Simulation summary

Sn$_{4}$S$_{3}$Se (No. 6), 2D sheet, 2-layer-thick film | rev-vdW-DF2 | theoretical energy band gap 0.70 eV [lab value: SnS0.75Se0.25 (alloy, orthorhombic, Pnma): smallest direct gap = 1.2 eV (film, UV-Vis transmission)]
SnSi3O8 (C2/m) | GGA-PBEsol | E$_{form}$ -2.40 eV atom⁻¹
MnFe$_{2}$Ni$_{2}$ (No. 107) | GGA-PBE | E$_{form}$ 0.04 eV atom⁻¹
Na4MgCdCl8 (#10) | HSE06@PBE | theoretical energy band gap 5.43 eV
Ni$_{3}$In$_{2}$Sb$_{2}$ (No. 8) | GGA-PBE | density of states within about 0.2 eV of the Fermi energy 0.463 states/eV per atom
ScVB2 (Pmn21), (100) surface, 4.6 Å film | GGA-PBEsol | theoretical energy band gap 0.00 eV
HfTa$_{4}$C$_{5}$ (No. 166), Hf-site Ti, on 1 of 4 sublattice sites | r²SCAN+D3(BJ) (remark: doubtful: it includes the strain energy of another functional's geometry) | ΔE$_{sub}$ 0.22 eV
Mg$_{2}$SnSiN$_{4}$ (No. 82), (100)-oriented surface, film 11.8 angstroms in thickness | PET-OMAD-S (machine-learned potential) | surface energy 2.90 J m-2
RbBa$_{2}$PCl$_{2}$ (No. 187), (11$\bar{2}$0)-oriented surface, film 8.9 angstroms in thickness | GGA-PBEsol | surface energy 0.42 J m-2
rhombohedral Ni$_{3}$S$_{2}$, (0001)-oriented surface, film 7.1 angstroms in thickness | r²SCAN | work function 5.36 eV
α-PbO2-type SnO$_{2}$, (100)-oriented surface, film 7.2 angstroms in thickness | GGA-PBEsol | theoretical energy band gap 1.08 eV [lab value: SnO2 (Pbcn): band gap = 3.79 eV (film, (100) face, optical transmittance)]
GeSc$_{2}$Te$_{4}$ (No. 119), (100)-oriented surface, film 8.7 angstroms in thickness | GGA-PBEsol | electron affinity 4.24 eV
akdalaite (HAl$_{5}$O$_{8}$), neutral vacant O site (site 4 of 4), cell size N$_{atoms}$ = 28 | PBE0 | theoretical maximum gap around the Fermi energy 5.859 eV | theoretical occupied-unoccupied gap 5.859 eV
rock-salt PbS | GGA-PBEsol (remark: doubtful: the gap is so narrow that the bands may be crossed or inverted) | theoretical energy band gap 0.04 eV [lab value: band gap = 0.4 eV (bulk)]
rock-salt MgS (No. 225), (001)-oriented surface, film 10.4 angstroms in thickness | LDA (remark: doubtful: it includes the strain energy of another functional's geometry) | surface energy 0.68 J m-2
YPtBi (F-43m), neutral Y vacancy, 24-atom cell, from the pure elements | PET-OMat-S+D3(BJ) (machine-learned potential) | defect formation energy 4.41 eV
4H-SiC (P63mc), Ga substituting for Si (site 1 of 2), 1 in 16 | r²SCAN | unit-cell edge length a 3.085 Å | unit-cell parameter c 10.15 Å | average nearest-neighbor distance at the 4-coordinate dopant site 1.994 Å | relative variation of the volume per atom 1.210 %
C49-TiSi$_{2}$, (100)-oriented surface, film 3.5 angstroms in thickness | GGA-PBE | work function 4.40 eV [lab value: TiSi2 (Fddd): work function = 3.95 eV]
Li$_{2}$ZrN$_{2}$ (No. 164) | GGA-PBEsol | theoretical maximum gap around the Fermi energy 1.663 eV | theoretical occupied-unoccupied gap 1.663 eV
PdNiSi2 (Pmc21), (010) surface, 5.9 Å film | GGA-PBE | surface energy 1.68 J m-2
alpha-quartz GeO$_{2}$, (0001)-oriented surface, film 7.7 angstroms in thickness | PBE+D3(BJ) | valence band maximum below the vacuum level 8.22 eV
AgCuAu$_{2}$Sn$_{2}$ (No. 71), (100)-oriented surface, film 6.1 angstroms in thickness | GGA-PBE | work function 4.32 eV
BaSr$_{2}$Ti$_{3}$O$_{9}$ (No. 164), neutral vacant O site (site 2 of 2), 30-atom simulation cell, with respect to the elemental phases | GGA-PBE (remark: doubtful: it includes the strain energy of another functional's geometry) | defect formation energy 5.20 eV
PdTa$_{2}$S$_{3}$Se$_{3}$ (No. 8), neutral vacant S site (site 3 of 3), cell size N$_{atoms}$ = 27 | PBE+D3(BJ) | density of states within about 0.4 eV of the Fermi energy 0.204 states/eV per atom
LuIn$_{3}$ (No. 221) | LDA | E$_{form}$ -0.43 eV atom⁻¹
Pb$_{5}$CdS$_{5}$Te (No. 1), neutral vacant Pb site (site 5 of 5), 24-atom simulation cell, with respect to the elemental phases | RPBE (remark: doubtful: it includes the strain energy of another functional's geometry) | defect formation energy 1.49 eV
Au (Fm-3m) | LDA | density of states within about 0.2 eV of the Fermi energy 0.298 states/eV per atom | average Fermi velocity 13.06 10⁵ m/s
ZrTiN2O (Cc) | MACE-MPA-0 (machine-learned potential) | G$_{H}$ 74.63 GPa | E$_{Hill}$ 195.2 GPa | Voigt-Reuss-Hill Poisson ratio ν$_{VRH}$ 0.308 | v$_{L}$ (polycrystal) 7.271 km/s | S-wave velocity of the polycrystalline material 3.830 km/s | Debye temperature derived from elastic moduli 557.6 K
Nb$_{3}$Sb (No. 131), Sb-site Pb, -2.4% equibiaxial strain parallel to (001), Pb doping level 25% | GGA-PBE (remark: doubtful) | density of states within about 0.4 eV of the Fermi energy 0.640 states/eV per atom
In$_{2}$SeS (No. 160) | PBE+D3(BJ) | unit-cell edge length a 3.960 Å | unit-cell parameter c 24.54 Å | theoretical density 5.094 g/cm^3 | average distance from each atom to its closest neighbor 2.598 Å | mean spacing of neighbouring layers 8.178 Å
TiSn$_{2}$S$_{3}$Se$_{3}$ (No. 156), neutral vacant Se site (site 1 of 3), 36-atom simulation cell, with respect to the elemental phases | PET-MAD-S 1.6+D3(BJ) (machine-learned potential) (remark: doubtful: the cells may differ in a second way, such as a distortion that only some of them made, so their differences needn't come from the stated change) | defect formation energy 1.66 eV
LiAlO$_{2}$ (No. 92), (001)-oriented surface, film 14.1 angstroms in thickness | PET-MAD-S 1.6 (machine-learned potential) | surface energy 1.83 J m-2